Calculations on PrAsTe in Pnma with DFT (r2SCAN) (remark: 4f levels left out) yield a theoretical energy band gap of 0.25 eV. Calculations on wurtz-kesterite Li2ZnSnSe4 with hybrid DFT (HSE06) yield a theoretical energy band gap of 2.58 eV. In experiments on it, the band gap is 2.0 eV (monoclinic). With G0W0 with spin-orbit coupling, we obtain for Ga4GeSb2Te in #121 a theoretical energy band gap of 0.72 eV. With HSE06 with spin-orbit coupling, we obtain for Cu2CdSiTe2S2 in #5 a theoretical energy band gap of 1.59 eV. Calculations on TlCuPSe3 in P21/c with hybrid DFT (HSE06) yield a theoretical energy band gap of 2.34 eV. Calculations on CaTi2SnO6 (calcium titanium tin oxide) in #31 with hybrid DFT (HSE06) yield a theoretical energy band gap of 2.07 eV. Calculations on Li2MgZrO4 (lithium magnesium zirconium oxide) in #119 with hybrid DFT (HSE06) yield a theoretical energy band gap of 4.77 eV. Calculations on Ag2GeTe2S in #36 with hybrid DFT (HSE06) yield a theoretical energy band gap of 0.67 eV. With hybrid DFT (HSE06), we obtain for SrTb2O4 (strontium terbium oxide) in #62 (remark: 4f levels left out) a theoretical energy band gap of 5.16 eV. With r²SCAN+rVV10, we obtain for MgCdSeS in P3m1 a theoretical energy band gap of 1.95 eV. Calculations on mercury(II) tungstate in #13 with hybrid DFT (HSE06) yield a theoretical energy band gap of 3.36 eV. With hybrid DFT (HSE06), we obtain for CuCd2InS4 (copper cadmium indium sulfide) in #121 a theoretical energy band gap of 1.46 eV. With hybrid DFT (HSE06), we obtain for Lu2UO6 (lutetium uranium oxide) in #71 a theoretical energy band gap of 3.01 eV. Calculations on Cs3Sn2I7 (cesium tin iodide) in #139 with PBE0 yield a theoretical energy band gap of 1.62 eV. Calculations on CdBe2Se3 in Fdd2 with hybrid DFT (HSE06) yield a theoretical energy band gap of 3.39 eV. With hybrid DFT (HSE06), we obtain for alpha-germanium monotelluride a theoretical energy band gap of 0.72 eV. As measured, it has a band gap of 0.6 eV (distorted rock salt). Calculations on ScVCl6 (scandium vanadium chloride) in #163 with DFT (r2SCAN) yield a theoretical energy band gap of 0.89 eV. With DD-RSH-CAM, we obtain for C3A in #139 a theoretical energy band gap of 5.89 eV. Calculations on chalcopyrite ZnSnP2 in I-42d with hybrid DFT (HSE06) yield a theoretical energy band gap of 1.69 eV. When it is measured, the band gap is 1.45 eV (chalcopyrite). Calculations on HfSnO4 (hafnium tin oxide) in #141 with hybrid DFT (HSE06) yield a theoretical energy band gap of 4.24 eV. Calculations on NdGaTe2 (neodymium gallium telluride) in #11 with hybrid DFT (HSE06) (remark: 4f levels left out) yield a theoretical energy band gap of 1.28 eV. Calculations on Ba3CoO5 in P4/ncc with DFT (r2SCAN) yield a theoretical energy band gap of 0.89 eV. Calculations on Sr3Nb4O12 (strontium niobium oxide) in #204 with hybrid DFT (HSE06) yield a theoretical energy band gap of 0.00 eV. With hybrid DFT (HSE06), we obtain for BGO in #220 a theoretical energy band gap of 4.96 eV. As measured, Bi4Ge3O12 (I-43d) has a band gap of 4.1 eV (eulytite, 298 K, approximate).